* LaScPtCoZn4 [Amm2, no. 38]: r2SCAN+rVV10 volume 17.6 Å³ per atom
* ZrGeO4 [I41/a, no. 88]: DFT-HSE06 volume 10.4 Å³ per atom [measured: volume 10.41 Å³/atom (diffraction)]
* Y3As4 [I-43d, no. 220]: PET-OMat-S (machine-learned potential) volume 22.9 Å³ per atom
* Ti2S3Te [P3m1, no. 156]: rVV10 volume 21.6 Å³ per atom
* MnFeCu2Te4 [P-42m]: PET-OMat-S (machine-learned potential) (remark: doubtful: it relaxed to a cell whose proportions differ from the given one's by over 8%) volume 25.0 Å³ per atom
* LiCuCl3 [Cmc21, no. 36]: r2SCAN+D3(BJ) volume 19.7 Å³ per atom
* Ga3B3As4Sb2 [P3m1]: PET-MAD-S 1.6 (machine-learned potential) volume 19.6 Å³ per atom
* TlSe-type InGaTe2: vdW-DF-cx volume 29.4 Å³ per atom
* HfZr2Se6 [P-31c, no. 163], -1% (0001) biaxial strain: PET-MAD-S 1.6+D3(BJ) (machine-learned potential) volume 24.9 Å³ per atom
* Ni5Au [P4/mmm]: vdW-DF-cx volume 11.8 Å³ per atom
* La2Cu2O5 [Pbam]: MACE-MPA-0 (machine-learned potential) volume 12.6 Å³ per atom [measured: volume 12.52 Å³/atom (296 K, diffraction)]
* Al3Ga5C6 [Pm, no. 6]: DFT-r2SCAN volume 12.0 Å³ per atom
* Hg2Zn4S3Se3 [P3m1, no. 156]: DFT-HSE06 volume 23.5 Å³ per atom
* RuPtPdNi5 [P4/mmm, no. 123]: TM volume 12.0 Å³ per atom
* Hf2NbSe3Te3 [P3m1, no. 156]: r2SCAN+rVV10 volume 26.7 Å³ per atom
* LaAgTiO4 [P4/nmm, no. 129], at 3 GPa: PET-OMAD-S (machine-learned potential) volume 12.9 Å³ per atom [measured: LaAgTiO4 (P4/nmm) at ambient pressure: volume 13.31 Å³/atom (diffraction)]
* NiSn4 [P3121, no. 152]: PET-OMat-S (machine-learned potential) volume 23.5 Å³ per atom
* D03 Fe3Ge, NSP calculation: DFT-r2SCAN volume 10.9 Å³ per atom [measured: Fe3Ge (P63/mmc): volume 12.21 Å³/atom (diffraction)]
* W2MoSe3STe2 [P1], Cm order with 17% unlike pairs: rev-vdW-DF2 volume 22.1 Å³ per atom
* ScCo2C [P6222, no. 180], at 2.5 GPa: DFT-PBEsol volume 11.0 Å³ per atom
* Nb5WCo4 [P4/mmm, no. 123], +1.5% [001] uniaxial strain: PET-OMat-S (machine-learned potential) (remark: doubtful: it relaxed to a cell whose proportions differ from the given one's by over 8%) volume 15.3 Å³ per atom
* Co4Pt3 [I4/mmm]: MACE-MPA-0 (machine-learned potential) volume 13.2 Å³ per atom
* BaCdO2 [P4/nmm, no. 129]: DFT-r2SCAN volume 17.9 Å³ per atom [measured: BaCdO2 (Pnma): volume 16.86 Å³/atom (diffraction)]
* CrFe2Ni5 [I4/mmm, no. 139]: MEAM (force field) volume 11.3 Å³ per atom